Simulation summary

compound; symmetry; theory; maximum fraction of atoms other than O and H dissolved or released as gas at pH 14 between 0.6 and 1.5 V [%]; PBR based on oxygen-containing solid products at the largest decomposition driving force (pH 14, 0.6 to 1.5 V); maximum Pourbaix decomposition energy at pH 14 from 0.6 to 1.5 V [eV per atom]
Bi2Mn3O9; I23; a Pourbaix diagram (r2SCAN+U, with tabulated energies of ions and oxides); 60; 0.50; 0.26